First-principles data

crystal	space group	system	theory	remark	result	measured
lanthanum molybdenum oxide La<sub>6</sub>MoO<sub>12</sub>	R-3	-	HSE06	-	calculated E<sub>g</sub>^dir 3.93 eV; mass density 6.18 g/cc; ΔE vs. competing phases 17 meV/atom	-
manganese nickel phosphide MnNiP	Pnma	-	r2SCAN	-	mass density 6.72 g/cc; ΔE vs. competing phases -60 meV/atom; cohesion energy 4.40 eV per atom; Fermi-level density of states 0.42 per eV per atom	-
Nb5Cu4Si4	I4/m	-	r2SCAN	-	E<sub>form</sub> -0.54 eV per atom	-
Ag8CuMg15Ga7SnS32	P1	(1-10) surface	r2SCAN	may be polar	surface formation energy 0.59 J/m2	-
strontium molybdenum oxide Sr<sub>3</sub>MoO<sub>6</sub>	P1	(11-1)-oriented surface, on: anion	r2SCAN	-	E<sub>ads</sub>(H) on an anion -1.37 eV	-
copper mercury gallium sulfide CuHg<sub>2</sub>GaS<sub>4</sub>	I-42m	(001)-oriented surface	r2SCAN	-	ionisation energy 5.08 eV	-
Zn<sub>5</sub>Rb<sub>22</sub>As<sub>10</sub>O(010) slab	P-1	-	r2SCAN+rVV10	-	surface formation energy 0.27 J/m2	-
HfNiAs	R3m	-	r2SCAN	-	mass density 11.02 g/cc; ΔE vs. competing phases 69 meV/atom; cohesion energy 5.45 eV per atom; Fermi-level density of states 0.41 per eV per atom	-
Al2WO6	P42/mnm	(211) surface	r2SCAN+U	-	surface formation energy 1.19 J/m2	-
V<sub>3</sub>NiMg<sub>4</sub>P<sub>16</sub>O<sub>48</sub>	P-1	-	r2SCAN+U	-	elastic shear modulus 46 GPa; modulus of elasticity in tension 112 GPa	-
V<sub>2</sub>Cr<sub>2</sub>Tl<sub>3</sub>KCl<sub>10</sub>F<sub>2</sub>(150) slab	P1	-	r2SCAN	may be polar	surface formation energy 0.43 J/m2	-
intermetallic MgTiPt<sub>6</sub>	Fm-3m	-	r2SCAN	-	elastic shear modulus 105 GPa; modulus of elasticity in tension 275 GPa	-
Li<sub>9</sub>Na<sub>2</sub>CsSi<sub>12</sub>O<sub>30</sub>	P-1	-	r2SCAN+rVV10	-	V/N 13.0 Å^3/atom	-
Hf9C8O2	R-3m	-	PBEsol	-	elastic shear modulus 132 GPa; modulus of elasticity in tension 323 GPa	-
Mo3GaSi5	C2	-	r2SCAN	-	V/N 13.6 Å^3/atom	-
Bi23MoAs8Te24	Cm	(001) surface	r2SCAN+rVV10	-	surface formation energy 0.30 J/m2	-
intermetallic PtIn	C2/m	-	r2SCAN	-	V/N 18.9 Å^3/atom	-
thallium chromium oxide Tl<sub>2</sub>Cr<sub>3</sub>O<sub>12</sub>	Pbcn	-	r2SCAN+U	-	calculated energy band gap 2.16 eV	-
intermetallic Zr<sub>2</sub>VAl<sub>3</sub>	P6<sub>3</sub>/mmc	-	r2SCAN	-	incompressibility 119 GPa	-
barium zirconium oxide Ba<sub>3</sub>Zr<sub>3</sub>O<sub>8</sub>	P4/mmm	-	r2SCAN	-	elastic shear modulus 83 GPa; modulus of elasticity in tension 204 GPa	-
CrFeTeO<sub>6</sub>	P4<sub>2</sub>nm	-	r2SCAN+U	-	OER overpotential 0.80 V; ΔG(OH* → O*) 1.13 eV; OH* binding free energy ΔG_OH 1.08 eV	-
NaBiHf2O6	R3	(01-15) surface	r2SCAN	-	surface formation energy 1.29 J/m2	-
intermetallic Ca<sub>2</sub>Ni<sub>3</sub>	P-3m1	-	r2SCAN+rVV10	-	mass density 3.88 g/cc; ΔE vs. competing phases 43 meV/atom; cohesion energy 3.89 eV per atom; Fermi-level density of states 0.70 per eV per atom	-
terbium manganese selenide Tb<sub>2</sub>MnSe<sub>4</sub>	Pnma	-	HSE06	4f levels left out	calculated energy band gap 2.61 eV	-
manganese iron silicide MnFe<sub>4</sub>Si<sub>3</sub>	Amm2	-	r2SCAN	the magnetic order is undecided	maximum magnetic moment on an individual atom 3.17 μ_B; volume magnetization μ<sub>0M</sub> 1.32 T; magnitude of the spin polarization at the Fermi level 54 %; energy change from FM to the most stable non-FM ordering 1 meV per magnetic atom	MnFe4Si3 (alloy, P63/mcm): saturation moment per atom = 0.9523 μB (20 K, vibrating-sample magnetometry)
Ag2CdGeSeS3	Pc	-	r2SCAN	-	elastic shear modulus 15 GPa; modulus of elasticity in tension 41 GPa	-
GaZr2AsSeS	P-4m2	(001) surface	r2SCAN	on (001), nearest to Se and Zr	r2SCAN activation energy for H<sub>2</sub> dissociation from the gas phase 1.93 eV; H<sub>2</sub> dissociation TS energy (r2SCAN) 1.93 eV; dissociative chemisorption energy of H<sub>2</sub> with fragments on neighbouring sites at the r²SCAN level 1.67 eV	-
TiZnCu2S4	#121	-	HSE06	-	calculated energy band gap 1.64 eV	-
hafnium tin tantalum oxide Hf<sub>2</sub>Sn<sub>4</sub>Ta<sub>2</sub>O<sub>13</sub>	P1	-	r2SCAN	-	elastic shear modulus 65 GPa; modulus of elasticity in tension 163 GPa	-
Fe<sub>2</sub>SiB<sub>2</sub>	P4/mbm	-	r2SCAN	-	V/N 8.5 Å^3/atom	-
tungsten cobalt germanide W<sub>2</sub>CoGe	P4/nmm	-	r2SCAN	-	mass density 14.19 g/cc; cohesion energy 5.98 eV per atom; Fermi-level density of states 0.07 per eV per atom	-
Pb<sub>2</sub>Si<sub>2</sub>O<sub>7</sub>(001) slab	C2	-	r2SCAN	-	work function 6.10 eV	-